| formula | space group | case | functional | remark | result | expt. |
|---|---|---|---|---|---|---|
| rhombohedral Ca2Rh3As | #166 | H_i^{0}, periodic cell with 24 atoms | SOGGA | - | density of states within about 0.4 eV of the Fermi level 0.537 states/eV per atom | - |
| monoclinic TlAlF4 | #15 | V_F^{0} (1-fold site), 24-atom supercell, elemental reference states | DFT (LDA) | doubtful: it includes the strain energy of another functional's geometry | defect formation energy 5.77 eV | - |
| triclinic Cd5Hg2Se7 | #1 | Hg_i^{0}, 28-atom supercell, elemental reference states | hybrid DFT (HSE06) | doubtful: it includes the strain energy of another functional's geometry | defect formation energy 2.37 eV | - |
| B2PSb | R3m | - | hybrid DFT (HSE06) | - | theoretical widest gap near the Fermi level 0.917 eV; theoretical gap between filled and empty levels 0.917 eV | - |
| In3Al3P5Sb | Pm | Sn substituting for Al (site 3 of 3), 1 in 6 | DFT (PBEsol) | - | theoretical gap between filled and empty levels 0.000 eV | - |
| tetragonal ordered Sr0.5Ca0.5Ag | #123 | - | DFT (r2SCAN) | - | lattice constant a 3.806 Å; lattice constant c 7.521 Å; density 5.234 g/cm³; mean distance to the nearest neighbour 3.225 Å; shortest distance between two atoms 3.161 Å | - |
| tetragonal HfVGa | #139 | Mn_V, 1/10 substitution | DFT (PBEsol) | - | density of states within about 0.4 eV of the Fermi level 0.820 states/eV per atom | - |
| L21 TmPd2Sn | - | - | DFT (r2SCAN) | - | volume 19.0 Å³/atom | volume 19.14 Å³/atom (diffraction) |
| trigonal Co2Ga2Sn (0001) | #164 | film 4.9 angstroms in thickness | MACE-MPA-0 (machine-learned potential) | - | surface energy 1.34 J/m2 | - |
| tetragonal FeIr3 | #123 | Ca_Ir (site 1 of 2), 1/24 substitution | DFT (r2SCAN) | - | substitution energy 1.39 eV | - |
| trigonal Ba3Sr2In4 | #164 | Hf_Sr, 1/8 substitution | SG4 | - | density of states within about 0.4 eV of the Fermi level 0.771 states/eV per atom | - |
| monoclinic ordered Ga0.75Al0.25P0.75As0.25 | #6 | Ge_Al, 1/4 substitution | hybrid DFT (HSE06) | - | theoretical widest gap near the Fermi level 1.613 eV; theoretical gap between filled and empty levels 0.000 eV | - |
| monoclinic La2ScInO6 (0 1 0) | #14 | film 11.3 angstroms in thickness | DFT (PBEsol) | - | surface energy 1.17 J/m2 | - |
| Ti3In | I4/mmm | (100) surface, 8.0 Å film | vdW-DF3-opt2 | - | density of states within about 0.2 eV of the Fermi level 1.285 states/eV per atom | - |
| hexagonal Y3IrAu2In3 | #189 | - | DFT (PBEsol) | - | energy of formation -0.79 eV/atom | - |
| Heusler HfCu2Al | - | - | hybrid DFT (HSE06) | - | density of states within about 0.4 eV of the Fermi level 0.254 states/eV per atom | - |
| monoclinic Ca3Ni2Ga4 (0 1 0) | #12 | film 6.4 angstroms in thickness | DFT (r2SCAN) | - | density of states within about 0.2 eV of the Fermi level 0.659 states/eV per atom | - |
| Mg2Al4Ti2SO11 | P1 | middle pair | r²SCAN+rVV10 | doubtful: the cells may differ in a second way, such as a distortion that only some of them made, so their differences needn't come from the stated change | interaction energy of the pair (negative for attraction) -0.007 eV | - |
| tetragonal BaSc4Al5 | #123 | Sn_Al (site 3 of 3), 1/20 substitution | hybrid DFT (HSE06) | - | substitution energy 0.13 eV | - |
| zinc-blende AlP | - | - | DFT (r2SCAN) | - | bulk modulus 91 GPa | bulk modulus 95 GPa |
| hexagonal Ru3Ni (11-20) | #187 | film 8.0 angstroms in thickness | DFT (PBEsol) | - | surface energy 3.44 J/m2 | - |
| α-Ti | - | Cd_Ti, 1/36 substitution | DFT (PBEsol) | - | density of states within about 0.4 eV of the Fermi level 1.270 states/eV per atom | - |
| tetragonal NaAgZnSnS4 | #82 | - | DFT (PBEsol) | - | energy of formation -0.58 eV/atom | - |
| trigonal HfZrTiTe6 | #156 | Zr_i^{0}, periodic cell with 36 atoms | optB86b-vdW | - | density of states within about 0.4 eV of the Fermi level 0.500 states/eV per atom | - |